[HSE] CaCuAs (calcium copper arsenide) [Pnma, #62]: calculated Eg = 0.59 eV
[GGA-PBEsol] wurtzite magnesium sulfide: calculated Eg = 3.31 eV
[r²SCAN] AgBi3O6 (silver bismuth oxide) [P2/m, #10]: calculated Eg = 0.79 eV
[DD-r²SCANH with spin-orbit coupling] Tl2PbZrS4 [C2/c]: calculated Eg = 1.45 eV
[HSE] Ga3AlP4 [P-43m]: calculated Eg = 2.29 eV
[HSE] AgCu2SbS4 [I-42m, #121]: calculated Eg = 0.53 eV
[HSE] Ag4CuBr5 (silver copper bromide) [R3m, #160]: calculated Eg = 2.00 eV
[r²SCAN+rVV10] Sc6SbSe4 [Cmcm, #63]: calculated Eg = 0.00 eV
[r²SCAN] K2CdSnO4 [I-4]: calculated Eg = 2.19 eV
[r²SCAN] SrPd8Cu4 [I4/mmm]: calculated Eg = 0.00 eV
[r²SCAN] RbCd4As3 (rubidium cadmium arsenide) [R-3m, #166]: calculated Eg = 0.00 eV
[r²SCAN+rVV10] intermetallic Tm3NiRhIn4 [P-6, #174] (remark: 4f levels left out): calculated Eg = 0.00 eV
[r²SCAN+U] cobalt pyrovanadate [P21/c, #14]: calculated Eg = 2.57 eV
[HSE] SnGe3O8 [P3221]: calculated Eg = 4.66 eV
[HSE] KY2CuS4 (potassium yttrium copper sulfide) [Cmcm, #63]: calculated Eg = 1.94 eV
[r²SCAN] ordered Sr0.2Ca0.8O [I4/m, #87]: calculated Eg = 4.08 eV
[r²SCAN+rVV10] Ba8Pt3P (barium platinum phosphide) [R-3m, #166]: calculated Eg = 0.00 eV
[HSE] Sr4As2O [I4/mmm, #139]: calculated Eg = 1.83 eV
[HSE] lithium hafnate [Cmmm, #65]: calculated Eg = 5.71 eV
[HSE] AgCuAl2S4 (silver copper aluminum sulfide) [I-42m, #121]: calculated Eg = 2.62 eV
[r²SCAN] BaMgIn3 [I-4m2]: calculated Eg = 0.00 eV
[r²SCAN] Sr2MnHfO6 (strontium manganese hafnium oxide) [I4/m, #87]: calculated Eg = 2.52 eV
[B3LYP] NaAlTe2 [I4/mcm]: calculated Eg = 2.52 eV
[HSE] beta-lithium orthotantalate: calculated Eg = 6.24 eV [lab value: smallest direct gap = 4.85 eV (diffuse reflectance)]